DFT results

Ti2ZrRuN4 (P-6m2), at 3 GPa by DFT-PBEsol → volume 10.1 Å³ per atom
Cr3V2 (I4/mmm), -2% biaxial strain in the (001) plane by DFT (r2SCAN) → volume 11.6 Å³ per atom
Ag6Ge2O7 (P21), +2% uniaxial strain along [001] by DFT-PBEsol → volume 14.3 Å³ per atom [lab value: unstrained Ag6Ge2O7 (P21): volume 14.50 Å³/atom (diffraction)]
paramontroseite VO2 (Pnma) by PET-OMat-S (machine-learned potential) (remark: doubtful: it relaxed to a cell whose proportions differ from the given one's by over 8%) → volume 11.3 Å³ per atom [lab value: volume 11.21 Å³/atom (diffraction)]
Al5PAs3Sb (Imm2) by MS-PBEl → volume 24.0 Å³ per atom
AuPd2Te6 (P-31m) by hybrid DFT (HSE06) → volume 24.8 Å³ per atom
PdCo2Mn (P3m1) by DFT (r2SCAN) → volume 13.0 Å³ per atom
AlAgGeO4 (I-4), +2.4% biaxial strain in the (001) plane by DFT-PBEsol → volume 14.3 Å³ per atom